Calculated properties

zincblende magnesium telluride was studied in hybrid DFT (HSE06), where its calculated least direct gap equals 3.33 eV and its calculated band gap with spin-orbit coupling equals 3.04 eV. Measurements on MgTe (F-43m) find a band gap of 3.5 eV (quoted in the Experimental column of Table 1) and a band gap of 3.6 eV. MgRu₄Os₂Al₂Si₇ [P1̄, triclinic] was studied in DFT (r2SCAN), where its calculated least direct gap equals 0.33 eV and its calculated band gap with spin-orbit coupling equals 0.32 eV. Pb₅O₈ [C2/m, monoclinic] was studied in r2SCANh, where its calculated least direct gap equals 2.27 eV, its calculated band gap with spin-orbit coupling equals 1.96 eV, its density equals 8.84 g/cm³ and its energy above competing phases equals 29 meV/atom. Experimentally, Pb5O8 (phase not stated) has a density of 9.514 g/cm³ (tetragonal). neodymium tantalate [P2₁/c, monoclinic] was studied in PBE0 (remark: 4f levels left out), where its calculated least direct gap equals 6.15 eV. gallium monoxide [R3̄, rhombohedral] was studied in DFT (r2SCAN), where its calculated least direct gap equals 3.27 eV and its calculated band gap with spin-orbit coupling equals 3.27 eV. SrBi₂Se₄ [Imma, orthorhombic] was studied in r2SCAN+rVV10, where its calculated least direct gap equals 1.53 eV. Within r2SCAN+U, Ba₂CoSbO₆ [C2/m, monoclinic] is found to have a calculated least direct gap of 1.36 eV. Within hybrid DFT (HSE06), zinc-blende BeSe [F-43m] is found to have a calculated least direct gap of 5.43 eV, a density of 4.28 g/cm³ and an energy above competing phases of -939 meV/atom. In the lab, it shows a smallest direct gap of 5.5 eV (zincblende, direct gap at zone centre) and a density of 4.315 g/cm³ (sphalerite). KNaZnB2O5 [P-1] was studied in hybrid DFT (HSE06), where its calculated least direct gap equals 5.76 eV. InAlTe₂ [I4/mcm, tetragonal] was studied in hybrid DFT (HSE06), where its calculated least direct gap equals 0.26 eV and its calculated band gap with spin-orbit coupling equals 0.18 eV. gamma-lithium metaborate was studied in hybrid DFT (HSE06), where its calculated least direct gap equals 9.29 eV. Experimentally, LiBO2 (P21/c) has an optical gap of 7.56 eV (vacuum-UV transmission cutoff). Within hybrid DFT (HSE06), BiSbSe₂S [C2/m, monoclinic] is found to have a calculated least direct gap of 1.49 eV and a calculated band gap with spin-orbit coupling of 0.89 eV.